NbMoS4 (R3m, #160) (superlattice, 2/2 stacking) was studied in r²SCAN+rVV10, where its V/N equals 18.7 Å³ per atom. Within PET-OMat-S (machine-learned potential), HfZrNi2Au2Al2 (P3m1, #156) (superlattice, 1/1 stacking) is found to have a V/N of 16.6 Å³ per atom. Zr2Fe7 (C2/m, #12) was studied in GGA-PBEsol, where its V/N equals 13.1 Å³ per atom. LaCl2I (P2_1/m, #11) was studied in HSE, where its V/N equals 30.5 Å³ per atom. Within SevenNet-l3i5 (machine-learned potential), BaSrRuNbO6 (R-3m, #166) (superlattice, 2/2 stacking) is found to have a V/N of 13.5 Å³ per atom. LaWN2 (P4/mmm) was studied in PET-OMat-S (machine-learned potential), where its V/N equals 14.5 Å³ per atom. Pb3SnSe2S2 (Pmm2, #25) (superlattice, 2/2 stacking) was studied in r²SCAN, where its V/N equals 27.8 Å³ per atom. Cs2MoI3Br3 (P-3m1, #164) (superlattice, 2/2 stacking) was studied in r²SCAN, where its V/N equals 39.4 Å³ per atom. Experimentally, TiSe (P63/mmc) has a volume of 17.06 Å³/atom (diffraction). Within DFT-LDA, NiAs-type TiSe is found to have a V/N of 16.1 Å³ per atom. Within r²SCAN+D3(BJ), K2CAs2 (C2/m, #12) is found to have a V/N of 30.3 Å³ per atom. Pt2NiGa (I4/mmm, #139) was studied in GGA-PBEsol, where its V/N equals 13.5 Å³ per atom. Within r²SCAN, ZrScAl (P3m1, #156) (superlattice, 4/4 stacking) is found to have a V/N of 20.9 Å³ per atom. Y3PAs2 (I4/mmm) was studied in r²SCAN, where its V/N equals 24.1 Å³ per atom. Ni2GaSnAl (P2/c) (2 + 2 superlattice) was studied in GGA-PBEsol, where its V/N equals 14.9 Å³ per atom. RhAuCd2In2 (P4/mmm, #123) (superlattice, 2/2 stacking) was studied in PET-MAD-S 1.6 (machine-learned potential), where its V/N equals 22.4 Å³ per atom. In experiments on HgO (Pnma), the volume is 16.07 Å³/atom (diffraction). Within DFT-LDA, montroydite (HgO) (Pnma, #62) is found to have a V/N of 14.3 Å³ per atom. Within r²SCAN, YSi3 (Cmcm, #63) is found to have a V/N of 19.0 Å³ per atom. Within GGA-PBEsol, Hf4C (Pm-3m, #221) is found to have a V/N of 18.3 Å³ per atom. Within PET-MAD-S 1.6 (machine-learned potential), ZrCd6 (Fm-3m, #225) is found to have a V/N of 24.0 Å³ per atom. SrPb2 (P-3m1, #164) was studied in HSE, where its V/N equals 35.1 Å³ per atom. Measurements on Mo3Pt (Pm-3n) find a volume of 15.50 Å³/atom (diffraction). A15 Mo3Pt (Pm-3n, #223) was studied in PET-MAD-S 1.6 (machine-learned potential), where its V/N equals 15.5 Å³ per atom. Mn2VSi (F-43m) was studied in SevenNet-0 (machine-learned potential), where its V/N equals 11.5 Å³ per atom. Within r²SCAN, Ag2SnAsSe2S2 (P1) (2 + 2 superlattice) is found to have a V/N of 22.6 Å³ per atom. HfNbCSe (P-6m2, #187) was studied in mBEEF, where its V/N equals 15.0 Å³ per atom.